First-principles data

* Rb2SiH6 (Fm-3m): PET-MAD-S 1.6 (machine-learned potential) (remark: without LO-TO splitting) ω_max(Γ) 1836 1/cm [expt.: highest zone-centre phonon = 1742 cm⁻¹ (powder, Raman)]
* Au2AlGaSSe3 (P1): M06-HF calculated energy gap 7.41 eV
* VCuTe2 (P21/m), spins parallel: DFT-PBEsol magnetization M 0.49 μB/atom
* PtPd3P (C2/m): DFT-PBEsol mean density of states in a window of roughly ±0.2 eV centred on E_F 0.431 states/eV per atom
* La4PdO7 (C2/m), -4.5% uniaxial strain along [100]: DFT (r2SCAN) (remark: doubtful) electron effective mass m* 0.48 m0
* TiVPtS6 (Cm), -3% biaxial strain in the (010) plane, other dimensions held: r²SCAN+rVV10 highest spin moment of any atom 1.165 μB
* MgVO3 (Cmcm), -2% biaxial strain in the (010) plane: DFT (r2SCAN) electron effective mass m* 2.33 m0
* CrPd3 (I4/mmm), at 10 GPa: DFT-PBEsol average volume per atom 13.4 Å³ per atom
* CaMnF6 (Fm-3m): DFT-PBEsol (remark: without LO-TO splitting) ω_max(Γ) 651 1/cm
* CdSn2Se3 (I4/mmm): DFT (LDA) mean density of states in a window of roughly ±0.2 eV centred on E_F 0.080 states/eV per atom
* Hf7SiC2N2 (Pmm2): DFT-PBEsol average volume per atom 15.2 Å³ per atom
* Mg2CuScS4 (Amm2): DD-RSH-CAM calculated energy gap 2.38 eV